Computed values

As measured, Be3N2 (Ia-3) has a band gap of 3.8 eV (film, ellipsometry). We ran HSE06 hybrid DFT on cubic beryllium nitride (Be3N2) (Ia-3, cubic) and found that its calculated least direct gap is 4.57 eV and its calculated band gap with spin-orbit coupling is 4.56 eV.

In the lab, AlAsO4 (P3121) shows a density of 3.25 g/cm³. In the lab, AlAsO4 (trigonal, P3121) shows a bulk modulus of 36 GPa. When orthorhombic aluminium arsenate (AlAsO4) (C222_1, orthorhombic) is calculated with r2SCAN meta-GGA, the shear modulus is 25.4 GPa, the Young's modulus is 48.8 GPa, the Poisson ratio is -0.04, the density is 3.03 g/cm³, the hydrostatic bulk modulus is 15.0 GPa and the universal anisotropy index is 1.3.

We ran r2SCAN+U on monoclinic lutetium manganese fluoride LuMnF5 (C2/c, monoclinic) and found that its electrons per atom (filled shells, F 2p) is 5.6 and its band centre from the valence band top (filled shells, F 2p) is -4.16 eV.

We ran r2SCAN meta-GGA on Hf3C2Sb (P63/mmc) and found that its elastic constant (C11) is 274 GPa, its elastic constant (C12) is 128 GPa, its elastic constant (C13) is 114 GPa, its elastic constant (C33) is 307 GPa and its elastic constant (C44) is 119 GPa.